First-principles data

With HSE06 hybrid DFT, we obtain for LiBaAgS2 [P4/nmm] an E_f of -1.38 eV atom⁻¹.

Calculations on Cs2NaRhI6 [Fm-3m] with r²SCAN+rVV10 yield a total magnetic moment per atom of 0.00 μ_B/atom.

Calculations on Ge2HF7 [R3m] with rev-vdW-DF2 yield a calculated density of 2.83 g/cm3 and a ΔE vs. competing phases of 84 meV/atom.

With r2SCAN meta-GGA, we obtain for BaFeN2 [Cmce] (no spin) a calculated VBM–CBM gap of 0.00 eV.

With r2SCAN meta-GGA, we obtain for CaAg2 [P6/mmm] a shear modulus μ of 18 GPa and a Young's modulus of 47 GPa.

With DFT (PBE), we obtain for FeRuSi2 [Fm-3m] an E_f of -0.50 eV atom⁻¹.

Measurements on Cu2GeSe3 (Imm2) find a band gap of 0.78 eV (direct). Calculations on orthorhombic copper germanium selenide with HSE06 hybrid DFT yield a calculated Eg (direct) of 0.11 eV.

With r2SCAN meta-GGA, we obtain for Pb2TiO6 [P42/mnm] an E_f of -1.71 eV atom⁻¹.

Calculations on orthorhombic thallium fluoride [Pbcm] with HSEsol yield a total magnetic moment per atom of 0.00 μ_B/atom.

Calculations on Cs3Pd6Se8 [Amm2] with DFT (PBEsol) yield an E_f of -0.63 eV atom⁻¹.

With r2SCAN meta-GGA, we obtain for Ra3BaSi2O4 [Pmn21] a volume of 24.1 Å³/atom.

With r2SCAN meta-GGA, we obtain for BePt(CN)2 [P42/mmc] a volume of 11.2 Å³/atom.

When W2CoB2 (Immm) is measured, the volume is 10.26 Å³/atom (diffraction). With r2SCAN meta-GGA, we obtain for W2CoB2 [P4/mbm] a volume of 10.2 Å³/atom.

With r2SCAN meta-GGA, we obtain for MnRuO4 [Cmmm] a calculated density of 6.14 g/cm3, a ΔE vs. competing phases of 10 meV/atom, an atomisation energy per atom of 5.07 eV atom⁻¹ and a total DOS at the Fermi energy of 0.28 per eV per atom.

Calculations on Tl2La2Ti3O10 [C2/m] with r2SCAN meta-GGA yield a calculated density of 6.96 g/cm3 and an atomisation energy per atom of 6.28 eV atom⁻¹.

Calculations on Ra3BaCo4O12 [Pmm2] with r²SCAN+U yield an E_f of -1.91 eV atom⁻¹.

Experimentally, ZnTiO3 (R-3) has a density of 5.12 g/cm³ (298 K). Calculations on LiNbO3-type zinc metatitanate with r2SCAN meta-GGA yield a calculated density of 5.22 g/cm3, a ΔE vs. competing phases of 35 meV/atom and an atomisation energy per atom of 5.56 eV atom⁻¹.

With r²SCAN+rVV10, we obtain for EuB2OF6 [P1] a volume of 10.8 Å³/atom.

Calculations on Na3ZnMnO5 [P1] (double counting: following, kelvin: 600) with PBEsol+DMFT at 600 K yield a DMFT magnetic-ion character of the band-edge states (lesser of the two edge values, 0 if there is no gap or a broad band defines it) of 44 %.

Calculations on CaBe(CO3)2 [Ibam] with HSE06 hybrid DFT yield a calculated VBM–CBM gap of 6.75 eV.

Measurements on CdGeP2 (I-42d) find a volume of 22.15 Å³/atom (diffraction). With HSE06 hybrid DFT, we obtain for chalcopyrite cadmium germanium phosphide [I-42d] a volume of 22.5 Å³/atom.

Calculations on Na2HgS2 [I4/mmm] with HSE06 hybrid DFT yield a calculated Eg (direct) of 2.70 eV.

Calculations on LaFe3Si2 [P6/mmm] with r2SCAN meta-GGA yield a calculated VBM–CBM gap of 0.00 eV.

With r2SCAN meta-GGA, we obtain for Ba3ZrRuO7 [I4mm] an E_f of -2.82 eV atom⁻¹.